monoclinic C$_{6}$H$_{2}$F$_{4}$ (space group #14), external pressure of 4 GPa by r²SCAN+D3(BJ) => volume per atom 9.1 Å^3/atom [measured: C6H2F4 (P21/c) at ambient pressure: volume = 11.81 Å³/atom (173 K, diffraction)]
orthorhombic Zn$_{3}$GeS$_{4}$ (space group #25) by DFT (r2SCAN) => volume per atom 21.5 Å^3/atom
CdHg2Te3 (space group P-3m1) by mBEEF => volume per atom 27.6 Å^3/atom
orthorhombic Mg$_{2}$AsN$_{3}$ (space group #36) by DFT (r2SCAN) => volume per atom 12.0 Å^3/atom
rhombohedral V$_{2}$Mg$_{3}$O$_{8}$ (space group #166) by PET-OMAD-S (machine-learned potential) => volume per atom 11.1 Å^3/atom
orthorhombic SnGe$_{2}$O$_{4}$ (space group #26) by DFT (r2SCAN) => volume per atom 13.8 Å^3/atom
monoclinic Ni$_{2}$Pt$_{6}$Ta (space group #12) by MACE-MPA-0 (machine-learned potential) => volume per atom 14.8 Å^3/atom
hexagonal ZnMn$_{3}$C$_{2}$ (space group #194), ferromagnetic configuration by DFT (r2SCAN) (remark: doubtful) => volume per atom 10.5 Å^3/atom
rhombohedral TiLa$_{2}$SrO$_{6}$ (space group #148) by LAK => volume per atom 15.1 Å^3/atom
Cu2SrGeS4 (space group I-42m) by hybrid DFT (HSE06) => volume per atom 20.6 Å^3/atom [measured: Cu2SrGeS4 (P32): volume = 20.81 Å³/atom (diffraction)]
tetragonal HoSe (space group #139), under uniaxial strain of +2% in the [100] direction by DFT-PBEsol (remark: doubtful) => volume per atom 24.0 Å^3/atom [measured: unstrained HoSe (Fm-3m): volume = 22.74 Å³/atom (diffraction)]
A15 AuTa$_{3}$ (space group #223) by DFT (r2SCAN) => volume per atom 17.7 Å^3/atom [measured: volume = 17.78 Å³/atom (diffraction)]
rock-salt TaC by DFT-PBEsol => volume per atom 11.0 Å^3/atom [measured: volume = 11.04 Å³/atom (diffraction)]
monoclinic Mn$_{4}$CaBaSb$_{4}$ (space group #6) by DFT-PBEsol => volume per atom 22.4 Å^3/atom
tetragonal InPt$_{2}$U$_{2}$ (space group #127) by MACE-MPA-0 (machine-learned potential) (remark: not the ground state) => volume per atom 22.1 Å^3/atom
hexagonal CHCl$_{3}$ (space group #173), external pressure of 8 GPa by r²SCAN+D3(BJ) => volume per atom 14.9 Å^3/atom
monoclinic Bi$_{2}$Se$_{3}$ (space group #11) by DFT (r2SCAN) => volume per atom 31.9 Å^3/atom [measured: Bi2Se3 (R-3m): volume = 28.38 Å³/atom (diffraction)]
Tl2Se (space group P-3m1) by DFT-PBEsol => volume per atom 30.8 Å^3/atom
Mg₄SeSTe₂ (space group No. 39) by DFT-PBEsol => volume per atom 28.4 Å^3/atom
MgPd4Ag4 (space group I4/mmm) by PET-OMat-S (machine-learned potential) => volume per atom 16.5 Å^3/atom
tetragonal AlAg$_{2}$Ti (space group #123) by DFT-PBEsol => volume per atom 16.2 Å^3/atom
TiMoPtSi3 (space group Amm2) by DFT-PBEsol => volume per atom 14.3 Å^3/atom
orthorhombic Zn$_{3}$MgO$_{4}$ (space group #26) by DFT-PBEsol => volume per atom 11.9 Å^3/atom
monoclinic MoV$_{2}$O$_{8}$ (space group #12), external pressure of 4 GPa by DFT-PBEsol => volume per atom 12.1 Å^3/atom [measured: MoV2O8 (Cmm2) at ambient pressure: volume = 13.18 Å³/atom (diffraction)]